Calculated properties

| Crystal | Space group | Case | experiment | Method | Remark | Result |
|---|---|---|---|---|---|---|
| ordered Cd0.25Zn0.75Se0.75Te0.25 | R3m, No. 160 | - | - | DFT (PBEsol) | - | lattice constant a 8.291 Å; lattice constant c 10.11 Å; density 5.571 g/cm³; mean distance to the nearest neighbour 2.501 Å |
| LaCoNiAs2 | I-4m2 | -3% uniaxial strain along [001] | - | DFT (PBEsol) | - | lattice constant a 4.102 Å; lattice constant c 9.796 Å; density 8.188 g/cm³; mean distance to the nearest neighbour 2.505 Å; shortest distance from La to its first shell of neighbours 3.194 Å; longest distance from La to its first shell of neighbours 3.194 Å |
| Ag2VPO6 | C2/m | - | a = 12.431, b = 6.298, c = 6.3 Å (single crystal, single-crystal X-ray diffraction, on the paper's own axes) | DFT (r2SCAN) | - | lattice constant a 12.33 Å; lattice constant b 6.251 Å; lattice constant c 6.333 Å; density 5.356 g/cm³; mean distance to the nearest neighbour 1.711 Å; β of the conventional cell 90.41 ° |
| ScCdInO4 | R3m, No. 160 | - | - | DFT (PBEsol) | - | lattice constant a 3.445 Å; lattice constant c 27.79 Å; density 5.863 g/cm³; mean distance to the nearest neighbour 2.104 Å |
| ordered Sn0.4Ge0.6Se0.2Te0.8 | R3m, No. 160 | -2.4% biaxial strain in the (11-20) plane | - | r²SCAN+rVV10 | - | lattice constant a 4.170 Å; lattice constant c 53.17 Å; density 6.387 g/cm³; mean distance to the nearest neighbour 2.838 Å; shortest distance from Sn to its first shell of neighbours 2.800 Å; longest distance from Sn to its first shell of neighbours 3.201 Å |
| RuPdAs | F-43m, No. 216 | - | - | DFT (r2SCAN) | - | lattice constant a 5.746 Å; density 9.890 g/cm³; mean distance to the nearest neighbour 2.488 Å |
| GaAl2Sb3 | P3m1, No. 156 | at 6 GPa | - | DFT (r2SCAN) | - | lattice constant a 4.234 Å; lattice constant c 10.37 Å; density 5.044 g/cm³; mean distance to the nearest neighbour 2.589 Å; shortest distance from Al to its first shell of neighbours 2.593 Å; longest distance from Al to its first shell of neighbours 2.601 Å |
| ordered Ga0.25Al0.75P0.5Sb0.5 | P-4m2, No. 115 | - | - | DFT (r2SCAN) | - | lattice constant a 4.118 Å; lattice constant c 11.57 Å; density 3.861 g/cm³; mean distance to the nearest neighbour 2.492 Å |
| ZnSiN2 | I-42d | +1% biaxial strain in the (001) plane | - | DFT (r2SCAN) | - | lattice constant a 4.488 Å; lattice constant c 8.208 Å; density 4.880 g/cm³; mean distance to the nearest neighbour 1.825 Å; shortest distance from N to its first shell of neighbours 1.749 Å; longest distance from N to its first shell of neighbours 1.749 Å |
| MgLaPdAg | R3m, No. 160 | - | - | DFT (r2SCAN) | - | lattice constant a 4.677 Å; lattice constant c 14.56 Å; density 6.817 g/cm³; mean distance to the nearest neighbour 2.837 Å |
| LaNiN2 | P4/mmm, No. 123 | - | - | DFT (r2SCAN) | - | lattice constant a 3.820 Å; lattice constant c 3.594 Å; density 7.143 g/cm³; mean distance to the nearest neighbour 2.088 Å; mean distance from N to its 2 nearest neighbours 1.910 Å |
| Sn2PtS3Se3 | P3m1 | +2.4% uniaxial strain along [0001] | - | r²SCAN+D3(BJ) | - | lattice constant a 3.695 Å; lattice constant c 17.86 Å; density 6.020 g/cm³; mean distance to the nearest neighbour 2.562 Å; shortest distance from S to its first shell of neighbours 2.436 Å; longest distance from S to its first shell of neighbours 2.585 Å |
| LiZn2GaS4 | I-42m, No. 121 | - | - | DFT (r2SCAN) | - | lattice constant a 5.455 Å; lattice constant c 10.58 Å; density 3.541 g/cm³; mean distance to the nearest neighbour 2.311 Å; shortest distance from S to its first shell of neighbours 2.282 Å; longest distance from S to its first shell of neighbours 2.395 Å |
| TlTeS | P1 | - | - | DFT (r2SCAN) | - | lattice constant a 4.593 Å; lattice constant b 6.871 Å; lattice constant c 7.008 Å; density 6.310 g/cm³; mean distance to the nearest neighbour 2.672 Å; shortest distance from Te to its first shell of neighbours 2.386 Å |
| Rh5Zn | P4/mmm, No. 123 | +0.8% biaxial strain in the (001) plane | - | DFT (r2SCAN) | - | lattice constant a 2.727 Å; lattice constant c 11.07 Å; density 11.69 g/cm³; mean distance to the nearest neighbour 2.661 Å; shortest distance from Rh to its first shell of neighbours 2.643 Å; longest distance from Rh to its first shell of neighbours 2.727 Å |
| HgF | I4/mmm | at 4 GPa | HgF (D3_1 type, I4/mmm) at ambient pressure: a = 3.67, c = 10.9 Å; HgF (I4/mmm) at ambient pressure: density 8.73 g/cm³ | HSE06+D3 | - | lattice constant a 3.542 Å; lattice constant c 11.03 Å; density 10.54 g/cm³; change in volume -9.831 % |
| LuCo2Ge2 | I4/mmm | -3% uniaxial strain along [001] | - | DFT (r2SCAN) | - | lattice constant a 3.916 Å; lattice constant c 9.695 Å; density 9.785 g/cm³; mean distance to the nearest neighbour 2.441 Å; shortest distance from Ge to its first shell of neighbours 2.294 Å; longest distance from Ge to its first shell of neighbours 2.458 Å |
| MgCdZnS3 | P3m1, No. 156 | -1.2% biaxial strain in the (0001) plane | - | DFT (r2SCAN) | - | lattice constant a 3.930 Å; lattice constant c 9.927 Å; density 3.730 g/cm³; mean distance to the nearest neighbour 2.400 Å; shortest distance from Cd to its first shell of neighbours 2.504 Å; longest distance from Cd to its first shell of neighbours 2.529 Å |
| Zr2TiCu | P4/mmm, No. 123 | - | - | DFT (r2SCAN) | - | lattice constant a 3.098 Å; lattice constant c 7.806 Å; density 6.515 g/cm³; mean distance to the nearest neighbour 2.893 Å |
| alpha-PbO2 | Pbcn | - | a = 4.948, b = 5.951, c = 5.497 Å (diffraction, on the paper's own axes), density 9.8 g/cm³ (α (columbite), X-ray) | DFT (r2SCAN) | - | lattice constant a 5.045 Å; lattice constant b 5.949 Å; lattice constant c 5.478 Å; density 9.664 g/cm³; mean distance to the nearest neighbour 2.137 Å; mean distance from O to its 3 nearest neighbours 2.183 Å |
| AsS2 | C2, No. 5 | - | - | rVV10 | - | lattice constant a 14.70 Å; lattice constant b 4.087 Å; lattice constant c 11.41 Å; density 3.252 g/cm³; mean distance to the nearest neighbour 2.231 Å; β of the conventional cell 124.1 ° |
| Ge4Sn2S4TeSe | Cm | -1% biaxial strain in the (001) plane | - | DFT (PBEsol) | - | lattice constant a 20.88 Å; lattice constant b 3.904 Å; lattice constant c 6.852 Å; density 5.427 g/cm³; mean distance to the nearest neighbour 2.666 Å; shortest distance from Ge to its first shell of neighbours 2.585 Å |
| Cd2SnSiAs4 | I-42m | - | - | DFT (r2SCAN) | - | lattice constant a 5.829 Å; lattice constant c 12.28 Å; density 5.344 g/cm³; mean distance to the nearest neighbour 2.478 Å |
| Ir2PdZn4 | I4/mmm | - | - | DFT (r2SCAN) | - | lattice constant a 5.955 Å; lattice constant c 5.923 Å; density 11.89 g/cm³; mean distance to the nearest neighbour 2.574 Å |
| Sr2ScSbO6 | I4/m | - | Sr2ScSbO6 (tetragonal): density 5.49 g/cm³ | DFT (r2SCAN) | - | lattice constant a 5.662 Å; lattice constant c 8.126 Å; density 5.583 g/cm³; mean distance to the nearest neighbour 2.118 Å; shortest distance from Sc to its first shell of neighbours 2.082 Å; longest distance from Sc to its first shell of neighbours 2.085 Å |
| HfRuIrAl | F-43m, No. 216 | - | - | DFT (r2SCAN) | - | lattice constant a 6.242 Å; density 13.62 g/cm³; mean distance to the nearest neighbour 2.703 Å; shortest distance from Al to its first shell of neighbours 2.703 Å; longest distance from Al to its first shell of neighbours 2.703 Å |
| Mg6In2N | Fm-3m | - | - | DFT (r2SCAN) | - | lattice constant a 8.818 Å; density 3.772 g/cm³; mean distance to the nearest neighbour 2.366 Å |
| ZrGe | P21/m, No. 11 | - | - | DFT (r2SCAN) | - | lattice constant a 3.826 Å; lattice constant b 3.871 Å; lattice constant c 5.416 Å; density 7.249 g/cm³; mean distance to the nearest neighbour 2.684 Å; mean distance from Zr to its 7 nearest neighbours 2.839 Å |
| Ga2InNAs2 | Cm, No. 8 | - | - | DFT (r2SCAN) | - | lattice constant a 12.93 Å; lattice constant b 3.805 Å; lattice constant c 5.368 Å; density 5.824 g/cm³; mean distance to the nearest neighbour 2.180 Å; mean distance from In to its nearest neighbour 2.189 Å |
| Fe3CoMn2 | P4/mmm, No. 123 | at 2.5 GPa | - | DFT (PBEsol) | doubtful | lattice constant a 2.430 Å; lattice constant c 10.39 Å; density 9.103 g/cm³; mean distance to the nearest neighbour 2.429 Å; shortest distance from Fe to its first shell of neighbours 2.427 Å; longest distance from Fe to its first shell of neighbours 2.451 Å |
| KAsF6 | R-3, No. 148 | -3% uniaxial strain along [0001] | unstrained KAsF6 (R-3): a = 7.348, c = 7.274 Å (291 K, diffraction) | DFT (r2SCAN) | - | lattice constant a 7.346 Å; lattice constant c 6.954 Å; density 3.495 g/cm³; mean distance to the nearest neighbour 1.877 Å; shortest distance from F to its first shell of neighbours 1.740 Å; longest distance from F to its first shell of neighbours 1.740 Å |
| ordered In0.6Ga0.4As0.8Sb0.2 | R3m, No. 160 | at 1.5 GPa | - | DFT (r2SCAN) | - | lattice constant a 4.223 Å; lattice constant c 52.06 Å; density 5.608 g/cm³; mean distance to the nearest neighbour 2.538 Å; shortest distance from In to its first shell of neighbours 2.601 Å; longest distance from In to its first shell of neighbours 2.800 Å |